Calculated properties

ordered NbSe₁.₇₅S₀.₂₅ [#156]
functional: rVV10
bulk modulus K: 43 GPa

orthorhombic Ga₂Se₃
functional: DFT-PBEsol
bulk modulus K: 33 GPa
measured: Ga2Se3 (Cc): bulk modulus = 51 GPa (powder, high-pressure X-ray diffraction)

Sc2Pd2PBiO2 [P4mm]
functional: DFT-PBEsol
bulk modulus K: 76 GPa

CrCu₂S₄ [#121]
functional: DFT (LDA)
bulk modulus K: 44 GPa

ordered In₀.₄Ga₀.₆P₀.₂As₀.₈ [#160]
functional: PET-MAD-S 1.6 (machine-learned potential)
bulk modulus K: 61 GPa

Hg2SiS4 [I-4]
functional: MACE-MPA-0 (machine-learned potential)
bulk modulus K: 31 GPa

TiSiC2 [P3m1]
functional: DFT-PBEsol
bulk modulus K: 180 GPa

AuCuMg₆Zn₄ [#44]
functional: DFT-PBEsol
bulk modulus K: 52 GPa

MnRuCoAl [F-43m]
functional: DFT-PBEsol
bulk modulus K: 225 GPa

Cu₃Ti₂ [#12]
functional: DFT-PBEsol
bulk modulus K: 147 GPa

Co₄FePd [#10]
functional: PET-OMat-S (machine-learned potential)
bulk modulus K: 120 GPa

LiNSeTh [#166]
functional: DFT-PBEsol
bulk modulus K: 83 GPa

ordered NbAs₀.₂₅P₀.₇₅ [#25]
functional: DFT-HSE06
bulk modulus K: 201 GPa

AlTiZn [#71]
functional: DFT-PBEsol
bulk modulus K: 119 GPa

Pt₂ScSn [#139]
functional: PET-OMAD-S (machine-learned potential)
bulk modulus K: 148 GPa

Cu₃W₄ [#191]
functional: DFT-PBEsol
bulk modulus K: 270 GPa

Mo2Ru4IrAl [R-3m]
functional: DFT-PBEsol
bulk modulus K: 282 GPa

ClFI₂O₄Tl₄ [#42]
functional: rVV10
bulk modulus K: 30 GPa

Al₄N₃P [#8]
functional: PET-MAD-S 1.6 (machine-learned potential)
bulk modulus K: 161 GPa

OTaTi₃ [#221]
functional: DFT-PBEsol
bulk modulus K: 183 GPa

Ga₂MgN₄Si [#121]
functional: PET-OMAD-S (machine-learned potential)
bulk modulus K: 179 GPa

Br₂GaI [#2]
functional: PET-MAD-S 1.6+D3(BJ) (machine-learned potential)
bulk modulus K: 9 GPa

TiWGe2Si2 [F222]
functional: PET-MAD-S 1.6 (machine-learned potential)
bulk modulus K: 152 GPa

GeSbSi₆ [#146]
functional: PET-OMat-S (machine-learned potential)
bulk modulus K: 63 GPa

Bi₂Fe [#140]
functional: PET-OMat-S (machine-learned potential)
bulk modulus K: 69 GPa

ordered Mg₀.₂Hg₀.₂Zn₀.₆S [#160]
functional: DFT-PBEsol
bulk modulus K: 69 GPa

Cd2Sn2AsP3 [C2]
functional: DFT (LDA)
bulk modulus K: 66 GPa

GaRuSr [#129]
functional: MACE-MPA-0 (machine-learned potential)
bulk modulus K: 24 GPa

Cu3Sc3SeS5 [P31m]
functional: DFT-r2SCAN
bulk modulus K: 65 GPa

GeHg₂Te₄ [#82]
functional: MACE-MPA-0+D3(BJ) (machine-learned potential)
bulk modulus K: 28 GPa

NiPdTi₄ [#65]
functional: DFT-PBEsol
bulk modulus K: 155 GPa

CuSTl [#129]
functional: rVV10
bulk modulus K: 35 GPa